First-principles data

| Compound | Space group | System | Functional | Remark | Result | measured |
|---|---|---|---|---|---|---|
| Sr8P5F | P1 | - | r²SCAN | - | ε∞ (r2SCAN) 6.66 | - |
| tetragonal diiron arsenide | P4/nmm, no. 129 | (001) slab | BEEF-vdW, on RPBE's structures | - | E_ads(H) from BEEF-vdW 0.35 eV; E_ads(O) from BEEF-vdW 1.03 eV; ΔE_H* − ΔE_O* from BEEF-vdW -0.68 eV | - |
| orthorhombic La₃Zn₂Ga₉ | Immm, no. 71 | (130) slab | r²SCAN | perhaps lowered by a distortion | surface formation energy 0.77 J/m2 | - |
| tetragonal ZnIn₂SnP₄ | I-42m, no. 121 | - | HSE06+D3 | - | volume 23.3 Å³/atom | - |
| Os2NbGa | Fm-3m | (110) surface | r²SCAN | - | workfunction 4.60 eV | - |
| tetragonal ordered In₀.₅Al₀.₅Bi | P-4m2, no. 115 | - | r2SCAN+rVV10 | - | net magnetic moment μ 0.00 Bohr magnetons per atom | - |
| rhombohedral ordered CdTe₀.₂Se₀.₈ | R3m, no. 160 | - | G0W0 with spin-orbit coupling | - | computed E_gap 0.81 eV | CdTe0.2Se0.8 (alloy, P63mc): band gap 1.56 eV (film, optical absorption) |
| monoclinic samarium(III) iodate | P2₁/c, no. 14 | - | r²SCAN | 4f moments left out | net magnetic moment μ 0.00 Bohr magnetons per atom | - |
| ZrTaN3 | Pnma | As on Zr's site | r2SCAN, against HSE06's band edges | - | position of the defect's donor level below E_CBM 0.09 eV; energy of the defect's acceptor level (E_VBM = 0) 0.38 eV; depth of the deepest CTL from the closest band edge 0.09 eV | - |
| rhombohedral Hf₂V₃Co | R-3m, no. 166 | - | r²SCAN | - | G-modulus 69 GPa; elastic modulus 182 GPa | - |
| trigonal KGd(CO₃)₂ | P3m1, no. 156 | - | r²SCAN | - | volume 13.1 Å³/atom | - |
| trigonal ZrTi₃In₂N₂ | P3m1, no. 156 | - | r²SCAN | - | incompressibility 148 GPa | - |